With HSE06, we obtain for the (010) surface of Cs2Pb2STe2 (space group C2/m) (10.5 Å film) a computed smallest direct gap of 1.783 eV.
With HSE06+D3, we obtain for an isolated sheet of VOF3 (space group Cmc21) (2 layers) a computed smallest direct gap of 5.377 eV.
With SG4, we obtain for the (11-20) surface of TlCdInBr6 (space group P312) (3.5 Å film) a computed smallest direct gap of 3.493 eV.
Calculations on the (001) surface of LiO (space group Pnma) (9.2 Å film) with HISS yield a computed smallest direct gap of 4.812 eV. Experimentally, bulk LiO (P63/mmc) has an optical gap of 3.0 eV (powder, 295 K, UV/Vis diffuse reflectance).
With HSE06, we obtain for the (110) surface of KHfO3 (space group C2/c) (7.7 Å film) a computed smallest direct gap of 4.360 eV.
Calculations on BeZn4S3Te2 (space group R3m) with HSE12s yield a computed smallest direct gap of 1.435 eV and a hole mass (harmonic mean over directions) of 0.333 m_e.
Calculations on the (100) surface of FrGaSSe (space group P-1) (5.5 Å film) with HSE06 yield a computed smallest direct gap of 3.498 eV.
Calculations on the (110) surface of CsAuC2 (space group P4/mmm) (6.7 Å film) with optB88-vdW yield a computed smallest direct gap of 2.106 eV.
Calculations on the (010) surface of Ga4N2PAs (space group Cm) (8.8 Å film) with HSE06 yield a computed smallest direct gap of 1.001 eV.
With r²SCAN, we obtain for Ga2Al3As2Sb3 (space group R3m) (remark: doubtful: the gap is so narrow that the bands may be crossed or inverted) a computed smallest direct gap of 0.089 eV.
Calculations on the (010) surface of CsSnFBr2 (space group P21/m) (8.7 Å film) with HSE06 (remark: doubtful: the cells may differ in a second way, such as a distortion that only some of them made, so their differences needn't come from the stated change) yield a computed smallest direct gap of 4.045 eV.
Calculations on the (010) surface of KBa2BiO5 (space group Immm) (12.9 Å film) with PBEsol yield a computed smallest direct gap of 1.026 eV.
With HSE03, we obtain for the (100) surface of Cs2PdHgCl6 (space group I4/mmm) (7.4 Å film) a computed smallest direct gap of 3.088 eV.
Calculations on an isolated sheet of W3Mo2S7Se3 (space group Cm) (1 layer) with optB88-vdW yield a computed smallest direct gap of 1.662 eV.
Calculations on the (110) surface of BaAgSbSe3 (space group P21/m) (11.3 Å film) with HSE06 yield a computed smallest direct gap of 1.764 eV.
Calculations on the (100) surface of InGaPSb (space group Pmm2) (14.7 Å film) with sX-LDA yield a computed smallest direct gap of 0.561 eV.